Crystal	Symmetry	Case	measured	Theory	Remark	Result
Pd₆In₂BiSb	P6̄m2, no. 187	-	-	optPBE-vdW	-	atomic volume 20.2 Å³/atom
AsNO	Cc, no. 9	-	-	r2SCAN meta-GGA	-	atomic volume 15.0 Å³/atom
Ba₃Y₄O₉	R3, no. 146	biaxially strained by -2.4% in the (0001) plane	unstrained Ba3Y4O9 (R3): band gap = 5.59 eV (powder, diffuse reflectance)	HSE06 hybrid DFT	-	theoretical direct band gap 5.023 eV
TaCoSi	Pnma, no. 62	-	-	WC	-	E_form -0.78 eV/atom
SbSe₂	C2/m, no. 12	C2/m before relaxation	-	SCAN0	-	theoretical direct band gap 2.018 eV
In₂Cu₂Hf₂Se₅S	Pm, no. 6	uniaxial strain ε = -3% along [100]	-	DFT (PBEsol)	-	atomic volume 22.5 Å³/atom
NaBe₂Zn₂P₃	R3m, no. 160	R3m chemical order, 67% hetero-pairs	-	r2SCAN meta-GGA	-	electron effective mass m* 0.39 mₑ
Pd₃Sn₇	Im3̄m, no. 229	-	-	TM	-	atomic volume 21.9 Å³/atom
MgHfTiAg	P4mm, no. 99	-	-	DFT (PBEsol)	-	E_form -0.07 eV/atom
V4Fe5Ga	P4/mmm	-	-	DFT (PBEsol)	-	a 2.840 Å; c 14.14 Å; ρ 8.046 g/cm^3; average distance from each atom to its closest neighbor 2.440 Å
ThTeF₂	Pmmn, no. 59	-	-	DFT (PBEsol)	doubtful	average high-frequency dielectric constant 7.911; isotropically averaged refractive index n(λ → ∞) 2.813
Ir₂NiSn	P4/mmm, no. 123	-	-	r2SCAN meta-GGA	-	elastic stiffness c13 211.1 GPa; elastic stiffness c33 319.0 GPa; elastic stiffness c44 133.0 GPa; Poisson's ratio (Voigt–Reuss–Hill average) 0.311; longitudinal sound speed in the polycrystalline material 4.955 km s⁻¹; transverse acoustic velocity v_T in polycrystalline form 2.595 km s⁻¹
C₆H₁₂N₃OP	R3m, no. 160	-	volume = 7.89 Å³/atom (diffraction)	rVV10	-	atomic volume 7.8 Å³/atom
Cd₂NF	I4₁/amd, no. 141	-	-	r2SCAN+D3(BJ)	-	N(E) within ~0.2 eV of E_F 0.091 states/eV per atom
Hf2FeCo6	C2/m	+3% biaxial strain in the (010) plane, other dimensions held	-	DFT (PBEsol)	-	theoretical band-gap energy 0.00 eV
Sn₃Si₆C	Imm2, no. 44	-	-	r2SCAN meta-GGA	-	longest Sn bond length in the first coordination shell 2.565 Å
C₄H₂N₂O₄	P2₁/c, no. 14	-	volume = 10.12 Å³/atom (293 K, diffraction)	r2SCAN+D3(BJ)-ATM	-	atomic volume 9.7 Å³/atom
Sr₂Cu₂O₅	Pbam, no. 55	-3% [001] uniaxial strain, lateral dimensions fixed	-	r2SCAN meta-GGA	-	average distance from each atom to its closest neighbor 2.006 Å; shortest O–neighbor distance in the first coordination shell 1.838 Å; longest O bond length in the first coordination shell 2.089 Å
BiN9	R-3	-	-	rev-vdW-DF2	-	hole effective mass (harmonic mean over directions) 2.880 mₑ
Mg₄IrPtAl₂	P6̄m2, no. 187	at p = 2 GPa	-	WC	-	N(E) within ~0.2 eV of E_F 0.445 states/eV per atom
HgCd₄S₃Se₂	Imm2, no. 44	-	-	PET-MAD-S 1.6 (machine-learned potential)	-	lowest zone-center optical phonon frequency (negative if imaginary) 25.59 cm⁻¹
Fr₂AsOF₅	I4mm, no. 107	uniaxial strain ε = -2.4% along [110]	-	DFT-LDA	-	hole effective mass (harmonic mean over directions) 1.969 mₑ
AsTe	Fm3̄m, no. 225	-	-	MACE-MPA-0 (machine-learned potential)	-	atomic volume 25.9 Å³/atom
Mg₂Mn₂S₃Se	Cm, no. 8	uniaxial strain ε = +2% along [001]	-	SevenNet-0+D3(BJ) (machine-learned potential)	-	atomic volume 22.6 Å³/atom
Ta₇V	R3̄m, no. 166	-	-	DFT-LDA	-	N(E) within ~0.2 eV of E_F 1.435 states/eV per atom
AlSe	P63mc	on the lattice of GaSe	-	rVV10	-	incompressibility 34 GPa
monoclinic benzene (C6H6)	P21/c	at 1 GPa	-	mBEEF	doubtful	hole effective mass (harmonic mean over directions) 2.529 mₑ
CoCu	P4/nmm, no. 129	at p = 10 GPa	-	DFT (PBEsol)	-	N(E) within ~0.2 eV of E_F 0.915 states/eV per atom; average Fermi velocity 3.220 10⁵ m/s; spin polarization near the Fermi level -60.13 %; largest local spin magnetic moment μ_spin 1.420 Bohr magnetons; enthalpy relative to the P3̄m1 phase 44.42 meV atom⁻¹
Sc₂SnSe	Cmcm, no. 63	-	-	PET-MAD-S 1.6 (machine-learned potential)	-	incompressibility 72 GPa
Ti₆CrNi₅	Cmmm, no. 65	-	-	DFT (PBEsol)	-	E_form -0.33 eV/atom
Zr₂MnZn	P4/mmm, no. 123	at p = 2.5 GPa	-	HSE06 hybrid DFT	-	atomic volume 17.0 Å³/atom
C₁₈H₄I₄N₄S₄	P1̄, no. 2	-	-	r2SCAN+D3(BJ)	-	theoretical direct band gap 1.609 eV